Simulation summary

LDA run on Cs1 F6 Mg2 Rb1 (P-6m2, No. 187) finished: formation energy = -3.3 eV per atom
GGA-PBEsol run on B2 ruthenium aluminide (Pm-3m, No. 221), (001) biaxial strain, ε = +1.5% finished: computed band gap = 0.0 eV [observed: unstrained RuAl (Pm-3m): band gap = 0 eV (metallic, no gap)]
GGA-PBEsol run on Bi1 O2 Rb1 (R-3m, No. 166) finished: elastic Debye temperature = 286.0 K
rVV10 run on ordered Sn0.5Ge0.5Te (Pmn21, No. 31), (010) biaxial strain, ε = -0.8% finished: energy relative to the unstrained cell = 0.992 meV/atom, mean in-plane stress, positive in tension = -0.565 GPa
PET-OMAD-S (machine-learned potential) run on Ta2NbWCo12 (I4/mmm), +1.6% biaxial strain in the (001) plane finished: energy relative to the unstrained cell = 6.942 meV/atom, mean in-plane stress, positive in tension = 6.070 GPa
CHGNet 0.3.0+D3(BJ) (machine-learned potential) run on Ag3 Cu5 O4 (Cm, No. 8), (001) biaxial strain, ε = +3% finished: volume = 14 Å³ per atom
PET-OMAD-S (machine-learned potential) run on Cl1 K10 N3 (P-6m2, No. 187) finished: formation energy = 0.2 eV per atom
HSE run on trimanganese tetraoxide (I41/amd, No. 141), +2% biaxial strain parallel to (100), zero out-of-plane strain (remark: not the ground state) finished: largest spin moment on one atom = 4.045 μB [observed: unstrained Mn3O4 (hausmannite, I41/amd): ordered moment = 3.17 μB (for Mn, 29 K, octahedral B' site)]